First-principles data

Task: estimate the PBEsol result for Zr2Hf2CN3 in I4/mmm, tetragonal.
Answer: volume per atom 11.8 A^3/atom

Task: estimate the PBE result for the (100) surface of MoCoNiSi6 in I4mm (5.5 Å film) (remark: doubtful: the cell's symmetry or starting geometry may have kept it from a lower structure).
Answer: mean nearest-neighbor separation 2.339 Å, separation of the film's two opposite outermost atomic planes 3.766 Å and minimum atomic pair distance r_min 2.276 Å

Q: What does rev-vdW-DF2 give for a nanosheet of ordered W0.5Mo0.5O3 in Amm2, orthorhombic (2 layers)?
A: The energy of cleavage is 0.30 J/m².

Q: What does PET-OMAD-S (machine-learned potential) give for ordered Sc0.5In0.5N in Pmmn, orthorhombic?
A: The compression modulus is 177 GPa.

Task: estimate the HSE06 result for the Si3GeSn2(100) surface in Imm2, orthorhombic (4.1 Å film, hydrogen-capped).
Answer: VBM depth below vacuum 5.28 eV

Task: estimate the EAM (force field) result for the TiMo5(100) surface in P2/m, monoclinic (5.5 Å film).
Answer: γ_surf 2.58 J/m²

Q: What does PBEsol give for neutral interstitial nitrogen in delta′-NbN (36-atom cell)?
A: The density of states within about 0.4 eV of the Fermi energy is 0.208 states/eV per atom.

Q: What does r2SCAN give for the (110) surface of CoNi4Al5 in P4/mmm (4.0 Å film)?
A: The calculated E_gap is 0.00 eV.

Q: What does PET-OMat-S (machine-learned potential) give for TaNbC in P3m1, trigonal?
A: The volume per atom is 14.1 A^3/atom.

Task: estimate the r2SCAN+D3(BJ) result for the LiMg2(0001) surface in P63/mmc, hexagonal (15.1 Å film).
Answer: calculated E_gap 0.00 eV

Q: What does SevenNet-0 (machine-learned potential) give for the TiMoC2(11-20) surface in R-3m, rhombohedral (7.6 Å film)?
A: The γ_surf is 2.64 J/m².

Q: What does PBE give for ordered Mg0.25Cd0.25Zn0.5O in Amm2, orthorhombic?
A: The formation energy is -1.59 eV atom⁻¹.

Task: estimate the revPBE result for hcp Rh in P63/mmc.
Answer: volume per atom 14.3 A^3/atom
As measured, Rh (Fm-3m) has a volume of 13.75 Å³/atom (diffraction).

Task: estimate the SCAN result for a nanosheet of Ga6Se5S (remark: doubtful).
Answer: electron affinity (EA) 3.59 eV

Task: estimate the PBEsol result for pyrite-type SiP2.
Answer: volume per atom 15.4 A^3/atom
Experimentally, it has a volume of 15.36 Å³/atom (diffraction).

Task: estimate the PBE+D3 result for substitutional arsenic on the sulfur site in ordered CdS0.5Se0.5 in R-3m, rhombohedral (1 in 7).
Answer: substitutional energy 1.83 eV

Q: What does SevenNet-0+D3(BJ) (machine-learned potential) give for a neutral Te vacancy (site 1 of 3) in W4S5Te3 in Pm (24-atom cell, from the pure elements)?
A: The formation energy E_f is 1.84 eV.

Task: estimate the PBE result for BiSbSeTe2 in Pm, monoclinic.
Answer: a 7.452 Å, b-axis lattice constant 4.305 Å, cell parameter along the c axis 10.79 Å, density 6.526 g/cc, mean nearest-neighbor separation 2.954 Å and β (conventional cell) 102.3 degrees

Task: estimate the PBE result for CsCl-type LaZn in Pm-3m.
Answer: formation energy -0.32 eV atom⁻¹
Experimentally, it has a formation enthalpy of -60 kJ/mol, or -0.311 eV per atom (give or take 0.053, at 298 K, by solution calorimetry in tin).

Q: What does SevenNet-0 (machine-learned potential) give for a neutral Ge-on-Sn antisite (site 1 of 2) in Sn2GeSi3N8 in Pm (28-atom cell, from the pure elements)?
A: The formation energy E_f is -1.26 eV.

Q: What does HSE06+D3(BJ) give for the neutral tellurium vacancy in a sheet of InTe (36-atom cell) (remark: doubtful)?
A: The electron affinity (EA) is 4.42 eV.

Q: What does PBE give for neutral interstitial gallium in ordered Ga0.5Al0.5P in P-4m2, tetragonal (32-atom cell, from the pure elements) (remark: doubtful: it includes the strain energy of another functional's geometry)?
A: The formation energy E_f is 4.04 eV.

Task: estimate the PBEsol result for the fluorite-type SrF2(111) surface (16.6 Å film).
Answer: mean nearest-neighbor separation 2.486 Å, separation of the film's two opposite outermost atomic planes 14.95 Å and minimum atomic pair distance r_min 2.476 Å

Task: estimate the r2SCAN result for a neutral Al vacancy in NbRu2Al in P4/mmm (32-atom cell, from the pure elements) (remark: doubtful: it includes the strain energy of another functional's geometry).
Answer: formation energy E_f 3.39 eV